DFT results

MACE-MPA-0 (machine-learned potential) predicts that the O_i (q = 0) defect in tetragonal Pt8Hf (I4/mmm, no. 139) (27-atom cell, Pt-rich) (remark: doubtful) has a defect formation enthalpy ΔHf of 1.29 eV.

r²SCAN predicts that the tetragonal ordered Mg2.5Zn0.5Ga2 (110) surface (P4/mmm, no. 123) (4.7 Å film) has a surface formation energy of 0.69 J/m².

In the lab, MnSr3N3 (P63/m) shows a = 7.642 Å. GGA-PBEsol gives hexagonal MnSr3N3 (P63/m, no. 176) an a of 7.596 angstrom, a lattice parameter c of 5.183 angstrom, a crystal density of 4.614 g cm⁻³, a mean nearest-neighbour distance of 2.108 angstrom and a shortest interatomic distance of 1.714 angstrom.

vdW-DF-cx gives the (001) surface of TiCu4 (Pnma) (12.8 Å film) a theoretical bandgap of 0.00 eV.

r²SCAN gives rhombohedral W4Nb3 (R-3m, no. 166) an average volume per atom of 16.6 Å^3/atom.

When Sb2SSe2 (alloy, Pnma) is measured, the band gap is 1.25 eV (nanostructure, optical absorption). r2SCAN+rVV10 gives a free-standing 2D crystal of rhombohedral Sb2SSe2 (R3m, no. 160) (3 layers) a theoretical direct band gap of 0.263 eV.

HSE06 gives tetragonal GaBa (I4/mmm, no. 139) (remark: doubtful: the cells may differ in a second way, such as a distortion that only some of them made, so their differences needn't come from the stated change) a density of electronic states g(E) within roughly 0.4 eV on either side of the Fermi level of 0.645 states/eV per atom.

HSE06 gives tetragonal Ni4Co3Fe8Mn (P4mm, no. 99) a density of electronic states g(E) within roughly 0.4 eV on either side of the Fermi level of 0.453 states/eV per atom, a DOS spin polarization near EF of -57.93 % and a largest local spin magnetic moment μ_spin of 3.436 μB.

LDA gives Mn substituting for Ti in TiAl2 (P63/mmc) (1 in 12) (remark: doubtful: it includes the strain energy of another functional's geometry) a substitution energy of 1.80 eV.

GGA-PBEsol predicts that the Hf_Rh (q = 0) defect in hexagonal Ni2Rh3Hf3B (P-62m, no. 189) (27-atom cell) has a density of electronic states g(E) within roughly 0.4 eV on either side of the Fermi level of 0.467 states/eV per atom.

rVV10 gives a free-standing 2D crystal of monoclinic Ge2ZrF8 (C2/m, no. 12) (2 layers) (remark: doubtful) an average electron effective mass of 2.15 mₑ.

r²SCAN gives the V_Sc (q = 0) defect (next to 1 Al, 7 Mg and 6 Sc) in orthorhombic AlSc6Mg5 (Cmmm, no. 65) (36-atom cell) a density of electronic states g(E) within roughly 0.4 eV on either side of the Fermi level of 0.921 states/eV per atom.

r²SCAN gives trigonal Zn5MgS5Se (P3m1, no. 156) a theoretical max. energy gap near EF of 2.203 eV and a theoretical ε(lowest unoccupied) − ε(highest occupied) of 2.203 eV.

HSE06 gives cubic Al2CuNi (Fm-3m, no. 225) a density of electronic states g(E) within roughly 0.2 eV on either side of the Fermi level of 0.178 states/eV per atom and an average Fermi velocity of 13.07 10⁵ m/s.

r²SCAN predicts that the tetragonal InZrSc2 (100) surface (I4/mmm, no. 139) (8.8 Å film) has a work function of 3.46 eV.

LDA predicts that orthorhombic FeTiSi (Pnma, no. 62) has a density of electronic states g(E) within roughly 0.4 eV on either side of the Fermi level of 0.589 states/eV per atom.

HSE06 gives tetragonal GaPdRh (I4mm, no. 107) a density of electronic states g(E) within roughly 0.4 eV on either side of the Fermi level of 0.410 states/eV per atom.

r²SCAN predicts that trigonal SnPd2Se3 (P-3, no. 147) has a density of electronic states g(E) within roughly 0.4 eV on either side of the Fermi level of 0.488 states/eV per atom.

HSE06 predicts that the (010) surface of Mg2PtAg3O6 (C2/m) (13.8 Å film) has a theoretical bandgap of 0.00 eV.

vdW-DF-cx predicts that the orthorhombic CoNbP (010) surface (Pnma, no. 62) (7.1 Å film) has a density of electronic states g(E) within roughly 0.2 eV on either side of the Fermi level of 0.965 states/eV per atom.

GGA-PBEsol predicts that the monoclinic ordered Ta0.5Nb0.5W0.5Mo1.5 (001) surface (P21/m, no. 11) (8.5 Å film) has a surface formation energy of 3.60 J/m².

GGA-PBEsol gives tetragonal ordered Hf0.5Zr2.5AuN (I4/mmm, no. 139) a density of electronic states g(E) within roughly 0.4 eV on either side of the Fermi level of 0.670 states/eV per atom, a polycrystalline shear modulus in the Voigt-Reuss-Hill approximation of 81.36 GPa, a VRH Young's modulus of 211.4 GPa, a highest Gamma-point phonon wavenumber of the calculated cell of 594.8 1/cm, a ν_VRH of 0.299 and a longitudinal sound velocity vl (polycrystalline) of 5.257 km s⁻¹.

HSE06 gives the V_Pd (q = 0) defect in rhombohedral Sn12AuPd6 (R-3, no. 148) (38-atom cell, from the pure elements) (remark: doubtful: it includes the strain energy of another functional's geometry) a defect formation enthalpy ΔHf of 1.76 eV.

r²SCAN gives the V_Br (q = 0) defect (site 2 of 3) in monoclinic ordered K0.4Li0.6Br (C2/m, no. 12) (30-atom cell) a theoretical max. energy gap near EF of 3.607 eV and a theoretical ε(lowest unoccupied) − ε(highest occupied) of 0.866 eV.

r2SCAN+rVV10 predicts that the V_Fe (q = 0) defect (next to 3 Fe and 9 Ni) in triclinic Ni7PdFe4 (P-1, no. 2) (24-atom cell) has a density of electronic states g(E) within roughly 0.4 eV on either side of the Fermi level of 0.799 states/eV per atom, a DOS spin polarization near EF of -63.94 %, a total spin moment ms of the cell of 31.9 μB and a largest local spin magnetic moment μ_spin of 3.193 μB.

rev-vdW-DF2 predicts that a free-standing 2D crystal of rhombohedral TiS2 (titanium disulphide) (R3m, no. 160) (2 layers) (remark: doubtful) has an ionization energy of 6.58 eV.

r²SCAN predicts that Ge substituting for As (4-fold site) in CdAs4 (P21/c) (1 in 24) has an a of 5.491 angstrom, a lattice parameter b of 5.560 angstrom, a lattice parameter c of 8.101 angstrom, a ⟨d⟩ from the doped site to its 4 NNs of 2.596 angstrom and a change in average atomic volume of -0.059 %.

GGA-PBEsol predicts that Pd3NiGe4 (Pm) has a density of electronic states g(E) within roughly 0.4 eV on either side of the Fermi level of 0.306 states/eV per atom.

rVV10 predicts that a sheet of InGaSTe (P-3m1) (1 layer) has an E_f of -0.31 eV per atom.

LDA+U predicts that a free-standing 2D crystal of trigonal MnS2O6F2 (manganese(II) fluorosulfate) (P-3, no. 147) (3 layers) has an energy of cleavage of 0.29 J/m².

HSE06 gives the Vac_V (q = 0) defect (6-fold site) in hexagonal V3C2Si (P63/mmc, no. 194) (48-atom cell) a density of electronic states g(E) within roughly 0.4 eV on either side of the Fermi level of 0.459 states/eV per atom.

r2SCAN+SOC predicts that tetragonal BiCa2As (P4/mmm, no. 123) (remark: doubtful) has a density of electronic states g(E) within roughly 0.2 eV on either side of the Fermi level of 0.455 states/eV per atom and an average Fermi velocity of 7.291 10⁵ m/s.